Simulation summary

| Crystal | Symmetry | System | Functional | Remark | Result | expt. |
|---|---|---|---|---|---|---|
| trigonal Mg₃Hg₃S₄Se₂ | #156 | - | DFT-r2SCAN | - | G_H 16.47 GPa; VRH-averaged elastic modulus E 44.95 GPa; c11 78.75 GPa; c12 47.07 GPa; c13 39.50 GPa | - |
| cubic cesium sodium phosphide CsNa₂P | #225 | - | DFT-HSE06 | - | ΔH_f -0.2 eV atom⁻¹ | - |
| cubic ordered Cd₀.₂₅Hg₀.₇₅S | #215 | at the lattice parameters of MgHg₃S₄ | DFT (LDA) | - | theoretical VBM–CBM gap 0.0 eV | - |
| orthorhombic Mn-Fe-Al compound MnFe₂Al₃ | #65 | under an applied pressure of 8 GPa | PBEsol+SOC | - | net spin moment 0.5 μB per atom | - |
| cubic palladium silicide Pd₃Si | #221 | at the lattice parameters of Ni₃Si | DFT-HSE06 | - | theoretical VBM–CBM gap 0.0 eV | - |
| trigonal magnesium cadmium mercury selenide Mg₃Cd₂HgSe₆ | #156 | - | DFT-r2SCAN | - | theoretical VBM–CBM gap 1.1 eV | - |
| trigonal platinum telluride PtTe₂ | #164 | - | OFR2 | - | cell volume per atom 25 Å³/atom | volume 24.43 Å³/atom (diffraction) |
| rhombohedral Ge₃Bi₂Te₆ | #160 | +1.5% axial strain along [112̄0] at fixed cross-section | DFT-HSE06 | - | theoretical VBM–CBM gap 0.0 eV | unstrained Ge3Bi2Te6 (R-3m): band gap 0.24 eV (0 K) |
| Rh2Cu3 | R-3m | - | OFR2 | - | cell volume per atom 12 Å³/atom | - |
| BaCaTaNbO6 | F-43m | +3% uniaxial strain along [001] | MACE-MPA-0 (machine-learned potential) | - | cell volume per atom 14 Å³/atom | - |
| hexagonal silver copper selenide AgCuSe | #194 | - | DFT-HSE06 | - | mean density of states in a window of roughly ±0.2 eV centred on E_F 0.017 states/eV per atom | - |
| monoclinic strontium oxide SrO₂ | #15 | [010], [001] shear strain component = +1.5% | vdW-DF-cx | doubtful: the differences between the cells may be largely numerical noise or rounding | effective mass of electrons 1.18 mₑ | - |
| PuS | Pm-3m | - | mBEEF | - | net spin moment 3.0 μB per atom | - |
| L12 Au₃Cu | - | +2% (111) biaxial strain, out-of-plane dimension fixed | TM | doubtful | mean density of states in a window of roughly ±0.2 eV centred on E_F 0.333 states/eV per atom; ⟨v_F⟩ 8.729 10⁵ m/s | - |
| trigonal Ge₃S₄Te₂ | #156 | - | optB88-vdW | - | theoretical VBM–CBM gap 0.0 eV | - |
| tetragonal Ba-Mg-Al compound BaMgAl₃ | #119 | - | SevenNet-0 (machine-learned potential) | - | c44 15.44 GPa; Hill-averaged Poisson ratio 0.351; longitudinal wave velocity of the polycrystalline aggregate 4.034 km s⁻¹; transverse sound velocity v_t of the polycrystalline aggregate 1.931 km s⁻¹; elastic-constant Debye temperature T_D 219.5 K | - |
| ScAg2BiS4 | P2/m | - | PBE0 | - | theoretical lowest direct band-gap energy E_dir 2.928 eV; median energy of optical transitions 5.304 eV | - |
| Ni3In | P63/mmc | -2.4% uniaxial strain along [0001] | DFT-r2SCAN | - | mean density of states in a window of roughly ±0.2 eV centred on E_F 0.791 states/eV per atom; degree of spin polarisation around E_F -57.87 %; largest on-site spin moment 0.307 μ_B; strain-induced change in total energy 5.692 meV/atom; applied uniaxial stress (σ > 0 for tension) -6.133 GPa | - |
| In4AlAsSb4 | R3m | -1.5% biaxial strain in the (0001) plane | DFT-r2SCAN | - | cell volume per atom 32 Å³/atom | - |
| tetragonal Ta-Cr-Ru compound Ta₂CrRu | #123 | - | PET-OMat-S (machine-learned potential) | - | c44 81.02 GPa; Hill-averaged Poisson ratio 0.318; longitudinal wave velocity of the polycrystalline aggregate 5.140 km s⁻¹; transverse sound velocity v_t of the polycrystalline aggregate 2.653 km s⁻¹; elastic-constant Debye temperature T_D 355.8 K | - |
| TaIr7 | Fm-3m | - | GFN1-xTB (tight binding) | - | longitudinal wave velocity of the polycrystalline aggregate 4.526 km s⁻¹; transverse sound velocity v_t of the polycrystalline aggregate 2.667 km s⁻¹; elastic-constant Debye temperature T_D 359.0 K | - |
| triclinic Au₅AsS₄ | #2 | - | DFT-PBEsol | - | ΔH_f 0.1 eV atom⁻¹ | - |
| rhombohedral Sc-Pt-Ni-Ga compound Sc₄PtNi₂Ga | #166 | - | PET-OMat-S (machine-learned potential) | - | cell volume per atom 17 Å³/atom | - |
| IrF4 | Fdd2 | +1% biaxial strain in the (100) plane, other dimensions held | DFT-r2SCAN | - | largest on-site spin moment 0.698 μ_B; strain-induced change in total energy 0.047 meV/atom; half-trace of the in-plane stress tensor (compression negative) 0.939 GPa | - |